Within r2SCAN meta-GGA, a (100) slab of LaScTe (about 9 Å thick (on the ordered crystal's own axes), with Ta for the outermost Sc) is found to have a N(E) within ~0.2 eV of EF of 0.858 states/eV per atom.
Within PET-OMat-S (machine-learned potential), Y2CoAgBi2 in R3m is found to have a V/N of 25 A^3/atom.
Within HSE06@PBE, a freestanding sheet of WMoS2Te2 in Cm (2 layers) (remark: doubtful) is found to have an ionization energy of 3.4 eV.
Sc3RuC4 in Immm was studied in MACE-MPA-0 (machine-learned potential), where its V/N equals 11 A^3/atom. When Sc3RuC4 (Immm) is measured, the volume is 11.51 Å³/atom (293 K, diffraction).
Within optB88-vdW, a sheet of PtSSe in P21/m (1 layer) is found to have an ionization energy of 6.1 eV.
The (010) surface of BiSI in Pnma (8.3 Å film) was studied in r2SCAN meta-GGA, where its electron affinity (EA) equals 3.8 eV. As measured, BiSI (Pnma) has an electron affinity of 4.3 eV (film, nanostructure, UPS ionisation energy minus optical gap).
Within DFT (PBE), a Sn substitutional on Ge (site 5 of 6) in Ge6SiC in P3m1 (1 in 24) is found to have a substitution energy of 0.7 eV.
Within DFT-LDA, the neutral Si vacancy (site 2 of 2) in ordered Ge0.25Si0.75O2 in C2/m (36-atom cell) (remark: doubtful: the moment doesn't fit the electron count, so bands are partly filled on this k-mesh) is found to have a M_tot per cell of 2.74 μ_B and a largest on-site spin moment of 0.275 μ_B.